## NaLiC2 (Imm2), +3% biaxial strain in the (010) plane, other dimensions held
PBE+D4 results
hole conductivity effective mass (directional harmonic mean): 1.748 m0
strain-induced change in total energy: 4.629 meV per atom
mean in-plane stress σ∥ (positive = tensile): 1.454 GPa

## CdMg2Bi2 (P-3m1, no. 164)
HSE06 results
calculated E_gap: 0.0 eV

## HfZrTiN3 (P3m1, no. 156), (0001) biaxial strain, ε = +0.8%
MACE-MPA-0 (machine-learned potential) results
strain-induced change in total energy: 1.990 meV per atom
mean in-plane stress σ∥ (positive = tensile): 3.527 GPa

## SnAl2GeO6 (R3, no. 146), (0001) biaxial strain, ε = +2.4%
WC results
remark: doubtful: it includes the strain energy of another functional's geometry
strain-induced change in total energy: 12.39 meV per atom

## CoVSe4 (Cmmm, no. 65), fixed CoVS4 cell
LDA results
average nearest-neighbor distance: 2.195 Å
⟨d⟩ from the Se site to its 3 NNs: 2.235 Å

## HfSnS3Se (P3m1, no. 156)
rVV10 results
G_Hill: 20.63 GPa
VRH Young's modulus: 52.11 GPa
second-order elastic constant C11: 118.7 GPa
second-order elastic constant C12: 29.32 GPa
second-order elastic constant C13: 12.55 GPa

## Ru2IrNiSi8 (R3m, no. 160)
r2SCAN results
cell volume per atom: 14 A^3/atom

## Zr2Rh (I4/mcm), -1.5% biaxial strain in the (001) plane
LDA results
calculated E_gap: 0.0 eV
observed: unstrained Zr2Rh (I4/mcm): band gap 0 eV (a metal, no gap)

## InGa2Sb2Bi (P3m1)
LDA results
cell volume per atom: 31 A^3/atom

## CdI2-type HfSe2, (0001) biaxial strain, ε = +3%
optB88-vdW results
strain-induced change in total energy: 18.10 meV per atom
mean in-plane stress σ∥ (positive = tensile): 3.639 GPa

## FeSe, 2D sheet, biaxial strain ε∥ = -1.5%
PW91+SOC results
remark: doubtful
electron work function: 4.4 eV

## EuSrVO4 (I4mm, no. 107), +2% [100] uniaxial strain, lateral dimensions fixed
PBEsol results
average nearest-neighbor distance: 2.075 Å
minimum distance from V to its nearest neighbors: 1.891 Å
d_max from V to its first coordination shell: 2.035 Å

## Ti3Hg (Pm-3m, no. 221)
PBEsol results
cell volume per atom: 17 A^3/atom
observed: volume 18.07 Å³/atom (diffraction)

## InAl3P4 (P3m1, no. 156)
PBEsol0 results
calculated E_gap: 2.8 eV

## InBPAs (R3m, no. 160), fixed GaBPAs cell
PBEsol results
N(E) within ~0.2 eV of EF: 0.267 states/eV per atom
mean Fermi speed: 4.418 10⁵ m/s

## TiTaCo6 (P4/mmm, no. 123), uniaxial [100] strain of -2%
EAM (force field) results
strain-induced change in total energy: 1.595 meV per atom
σ (uniaxial, tension positive): -1.986 GPa

## Ru2Co2PtAl5 (P4mm, no. 99), uniaxial [001] strain of +1.2%
PBE results
cell volume per atom: 13 A^3/atom

## Co2NiAl (I4/mmm)
PBEsol results
N(E) within ~0.2 eV of EF: 1.161 states/eV per atom
mean Fermi speed: 2.285 10⁵ m/s
DOS spin polarization near EF: -63.84 %
maximum site-projected spin moment: 1.174 μB

## Y2VPO8 (I-4m2, no. 119), (001) biaxial strain, ε = -2%
B3LYP results
calculated E_gap: 4.9 eV

## NiAs-type MoN (P63/mmc)
LDA results
cell volume per atom: 10 A^3/atom
observed: MoN (P63mc): volume 10.01 Å³/atom (diffraction)

## ScTeCl, 2D sheet, biaxial strain ε∥ = +3%
PBEsol results
remark: without LO-TO splitting
highest Γ-point phonon frequency: 281 cm⁻¹

## wurtzite GaP
LDA results
G_Hill: 55.83 GPa
VRH Young's modulus: 138.7 GPa
second-order elastic constant C11: 171.3 GPa
second-order elastic constant C12: 56.66 GPa
second-order elastic constant C13: 37.61 GPa
observed: GaP (F-43m): shear modulus 56.5 GPa, Young's modulus 139 GPa (polycrystal, 298 K)

## Li2AgF3 (C2/m)
PET-MAD-S 1.6 (machine-learned potential) results
remark: doubtful: it relaxed to a cell whose proportions differ from the given one's by over 8%
cell volume per atom: 11 A^3/atom

## W2NbCrN4 (P3m1, no. 156), (0001) biaxial strain, ε = +2%
r2SCAN results
N(E) within ~0.4 eV of EF: 0.501 states/eV per atom
mean in-plane stress σ∥ (positive = tensile): 13.57 GPa

## MgPtMnO4 (Imma, no. 74), FM ordering
PBEsol results
enthalpy of formation: -1.4 eV/atom

## InGaS2 (R3m, no. 160), fixed InGaSe2 cell
PET-OMAD-S+D3(BJ) (machine-learned potential) results
second-order elastic constant C11: 64.79 GPa
second-order elastic constant C12: 13.36 GPa
second-order elastic constant C13: -1.29 GPa
second-order elastic constant C33: -3.73 GPa
second-order elastic constant C44: 7.81 GPa

## HfO2 (P42/nmc), at 20 GPa
PBEsol results
remark: without LO-TO splitting
highest Γ-point phonon frequency: 740 cm⁻¹
observed: HfO2 (P21/c) at ambient pressure: highest zone-centre phonon 773 cm⁻¹ (Raman scattering)

## HfS2, 2D sheet
HSE06@PBE results
calculated E_gap: 2.2 eV

## KMgSb (P4/nmm, no. 129), (001) biaxial strain, ε = -1.5%
HSE06@PBE results
calculated E_gap: 2.0 eV

## ScInO3 (P63/mmc), -1.5% biaxial strain in the (10-10) plane
CHGNet 0.3.0 (machine-learned potential) results
strain-induced change in total energy: 3.257 meV per atom
mean in-plane stress σ∥ (positive = tensile): -2.652 GPa

## Zn2SSe (R3m, no. 160)
PBE results
ΔE (vs. P3m1 phase): -1.22 meV per atom

## CsGaTe2 (C2/c), -3% biaxial strain in the (010) plane, other dimensions held
HSE06@PBE results
calculated E_gap: 2.2 eV